DFT results

| compound | space group | system | theory | remark | mean atomic volume [Å³/atom] | experimental value |
|---|---|---|---|---|---|---|
| MnCo2NiAl4 | Cmmm | Cmmm order with 71% unlike pairs | SevenNet-l3i5 (machine-learned potential) | - | 12.1 | - |
| elpasolite K2NaAlF6 | - | -2% biaxial strain in the (111) plane | DFT-PBEsol | - | 13.1 | unstrained K2NaAlF6 (Fm-3m): volume 13.36 Å³/atom (diffraction) |
| InGaPSb | P3m1 | -1.2% biaxial strain in the (0001) plane | DFT (LDA) | - | 25.8 | - |
| FeSb | P63/mmc | spins ferromagnetic | DFT-PBE | - | 17.5 | - |
| WZ AlAs | - | - | DFT-PBE | - | 23.6 | AlAs (F-43m): volume 22.67 Å³/atom (diffraction) |
| HfSi2 | P6422 | - | PET-OMat-S (machine-learned potential) | - | 16.3 | HfSi2 (Cmcm): volume 16.23 Å³/atom (diffraction) |
| ordered InP0.5As0.5 | P-4m2 | +1% uniaxial strain along [100] | PBE+D3 | - | 27.9 | - |
| ordered Al0.25In0.75Sb0.5P0.5 | Cmm2 | at 3 GPa | DFT-PBEsol | - | 27.0 | - |
| PbSi3C2Ge2 | Cmm2 | at 5 GPa | DFT-PBEsol | - | 16.0 | - |
| NaMgF3 | Pnma | - | DFT-PBEsol | - | 11.3 | volume 11.15 Å³/atom (4 K, diffraction) |
| ordered Ba0.5Ca0.5MnBi2 | P4mm | +2% biaxial strain in the (100) plane | SevenNet-l3i5 (machine-learned potential) | not the ground state | 30.7 | - |
| SrSn2Si2 | P-3m1 | - | optB86b-vdW | - | 26.7 | - |
| ordered SnS0.5Se1.5 | P3m1 | - | DFT (LDA) | - | 23.8 | - |
| Al6Se5S | Cm | - | PBE+D3(BJ) | - | 24.1 | - |
| MnCo7 | P4/mmm | +1% biaxial strain in the (110) plane | DFT-PBE | - | 11.4 | - |
| YB3O6 | Ibam | - | DFT-r2SCAN | - | 9.8 | - |
| spinel Y2CdS4 | Fd-3m | -3% biaxial strain in the (001) plane | DFT (LDA) | - | 23.4 | - |
| Ge2Sn5C5 | Cm | - | PET-OMAD-S (machine-learned potential) | doubtful: it relaxed to a cell whose proportions differ from the given one's by over 8% | 17.6 | - |
| In2AlSb3 | P3m1 | - | r2SCAN+rVV10 | - | 32.7 | - |
| Mo2N | I41/amd | -1.2% biaxial strain in the (001) plane | CHGNet 0.3.0 (machine-learned potential) | - | 12.2 | unstrained Mo2N (I41/amd): volume 11.76 Å³/atom (diffraction) |
| InS | I4/mcm | +1.5% uniaxial strain along [110] | DFT-r2SCAN | - | 25.8 | unstrained InS (Pnnm): volume 23.29 Å³/atom (diffraction) |
| WTiO4 | Imm2 | +2.4% biaxial strain in the (001) plane | DFT-PBEsol | - | 16.0 | - |
| InAlO3 | R3m | - | MACE-MPA-0 (machine-learned potential) | - | 11.2 | - |
| ordered HgS0.5Se0.5 | Cm | - | PET-MAD-S 1.6 (machine-learned potential) | - | 27.9 | - |
| HfSTe | P3m1 | - | r2SCAN+rVV10 | - | 26.5 | - |
| Hf3ScTi4Si8 | Pm | +1.6% biaxial strain in the (001) plane | PET-OMat-S (machine-learned potential) | - | 16.6 | - |
| CsCl-type PtMn | - | - | DFT-r2SCAN | not the ground state | 15.1 | PtMn (P4/mmm): volume 13.79 Å³/atom (diffraction) |
| ordered In0.5Ga0.125Al0.375N | Cm | - | DFT-PBE | - | 13.4 | - |
| ordered Cd0.5Zn0.5O | P-4m2 | - | DFT-PBEsol | - | 13.9 | - |
| orthorhombic GeS | Pnma | - | DFT (LDA) | - | 18.9 | volume 20.48 Å³/atom (diffraction) |
| InPb4Te5 | I4/mmm | -1% uniaxial strain along [100] | DFT-PBEsol | - | 32.6 | - |
| LaLuB6C6 | R3m | - | DFT-PBEsol | - | 9.6 | - |